Calculated properties

Within vdW-DF2, rubidium-intercalated graphite (RbC8) is found to have a longitudinal sound speed c_l of 8.56 km s⁻¹, a transverse elastic wave velocity of 5.22 km s⁻¹ and a Debye temperature T_D of 291 K. As measured, it has a Debye temperature of 361.9 K (calorimetric, low-temperature calorimetry).
Within RPBE, rhombohedral Bi2Se3 (R-3m, #166) (remark: it relaxed far from the starting structure) is found to have an average volume per atom of 37 A^3/atom. Experiment gives it a volume of 28.38 Å³/atom (diffraction).
monoclinic KLuW2O8 was studied in r2SCAN0 (remark: the highest polar mode's), where its TO(Γ) frequency equals 972 1/cm.
HgCr2S4 (Fd-3m) was studied in optB86b-vdW (remark: the same as without the splitting, since it is a metal in optB86b-vdW), where its highest Γ-point phonon frequency including LO-TO splitting equals 371 1/cm.
Within rVV10, MgAl2O4 spinel (Fd-3m) is found to have a C33 of 256 GPa, a C44 of 141 GPa and a C66 of 141 GPa. In experiments on it, the C44 is 154.8 GPa (spinel, single crystal, 298 K, adiabatic, synthetic crystal, ultrasonic pulse-echo-overlap).
Within DFT-PBEsol, BaSnS2 (P21/c) is found to have a calculated minimum direct energy gap of 1.71 eV. Measurements on it find a band gap of 2.4 eV (monoclinic).
Within vdW-DF3-opt2, cubic EuTiO3 is found to have an E_f of -3.4 eV/atom.
ErPO4 (I41/amd, #141) was studied in rev-vdW-DF2, where its average volume per atom equals 12 A^3/atom. In the lab, ErPO4 (I41/amd) shows a volume of 11.73 Å³/atom (diffraction).